- Ta3Ru8Al3Sn2 (Pm-3m), (110) surface: r2SCAN+rVV10 surface energy per unit area 2.68 J/m²
- AgKSe (P4/nmm), neutral V_Ag: r2SCAN+rVV10 total magnetic moment difference (cell with one vacancy minus perfect cell) 0.00 μ_B
- NbK3TeS3 (Pnma): r2SCAN+rVV10 heat of formation -1.34 eV per atom
- wolframite-type gallium tantalate (P2/c): r2SCAN meta-GGA cell volume per atom 10.6 Å3/atom
- Sn2Pt3 (Cmcm): r2SCAN meta-GGA bulk modulus B 158 GPa
- In2Mg5Li2O9 (Cm): r2SCAN+rVV10 heat of formation -2.54 eV per atom
- CaBaRb4H8 (Pmna): DD-r2SCANH with spin-orbit coupling calculated band gap 5.47 eV
- ScIn3O6 (Ia-3): HSE06 hybrid DFT calculated min. direct gap 3.60 eV, calculated electronic band gap Eg with SOC included 3.49 eV
- ScTi2Tc4 (R-3m), (02-27) surface: r2SCAN meta-GGA surface energy per unit area 2.77 J/m²
- Ca2Mo3O8 (R-3m): HSE06 hybrid DFT magnetic moment 0.00 μ_B/atom
- Ba3TaF11 (Cmc21): r2SCAN+rVV10 magnetic moment 0.00 μ_B/atom
- Ta20N19 (R-3m), (10-11) face: r2SCAN meta-GGA WF 5.21 eV
- Al2Sr3Ge3O12 (Ia-3d): HSE06 hybrid DFT calculated band gap 5.30 eV
- ordered Ba2Sn0.5Ge0.5 (P2_1/m): r2SCAN meta-GGA cell volume per atom 41.8 Å3/atom
- ZrEu4N4 (C2/c), (151) face: r2SCAN meta-GGA surface energy per unit area 0.68 J/m²
- silver pyrovanadate (C2/c): r2SCAN meta-GGA magnetic moment 0.00 μ_B/atom
- Ni13Ca4 (R-3m): r2SCAN meta-GGA rigidity modulus 40 GPa, Young's modulus 104 GPa
- Sn16RhSr32 (Im-3m): r2SCAN meta-GGA maximum magnetic moment on an individual atom 1.29 μ_B, volume magnetization μ0M 0.00 T, E(lowest non-FM order) − E(FM) -15 meV per magnetic atom
- I-copper(I) tetrathiomolybdate (I-42m): r2SCAN+rVV10 cell volume per atom 20.8 Å3/atom
- MnTe2O5 (Pbcn): r2SCAN+U mass density 5.22 g/cm³, E_hull (compound itself excluded from the hull) 13 meV/atom
- KCu15Ga16Te32 (P-4): HSEsol cell volume per atom 27.3 Å3/atom
- Ta2MnLiO6 (R3): r2SCAN meta-GGA maximum magnetic moment on an individual atom 4.02 μ_B, volume magnetization μ0M 0.42 T, magnitude of the spin polarisation of the Fermi-level density of states 89 %, E(lowest non-FM order) − E(FM) 20 meV per magnetic atom
- neodymium disilicate (P-1), (100) face, against: SiC: r2SCAN meta-GGA (remark: about 0.3 eV more on a face of like energy; 4f levels left out) IE (semilocal DFT) 7.56 eV, semi-local DFT electron affinity (EA) 2.03 eV
- InRe3N6 (P6322), elements: metals: r2SCAN meta-GGA energy cost of the most favourable interchange of two atoms of different species 6.66 eV
- indium fluoride (R-3c): r2SCAN meta-GGA cell volume per atom 14.8 Å3/atom; vs expt.: volume 15.19 Å³/atom (diffraction)
- GaInZnP4H4 (Pc): a search for surface states (r2SCAN) calculated surface electronic gap from a semilocal exchange-correlation functional 1.97 eV
- SrCa(O2)(OH)2 (C2/m): r2SCAN meta-GGA magnetic moment 0.00 μ_B/atom
- Tl2Cu2Nb3 (P4/mmm): r2SCAN meta-GGA heat of formation 0.12 eV per atom
- ThCr2Si2-type Co2SrSi2, (103) face, treated as non-magnetic: r2SCAN meta-GGA surface energy per unit area 1.36 J/m²
- LaYB2O6 (P1): r2SCAN meta-GGA magnetic moment 0.00 μ_B/atom
- VCu2CsTe4 (Pma2), (100) face: r2SCAN meta-GGA (remark: may be polar) surface energy per unit area 0.32 J/m²
- CoMn (Pm-3m), (100) face: r2SCAN meta-GGA surface energy per unit area 2.32 J/m²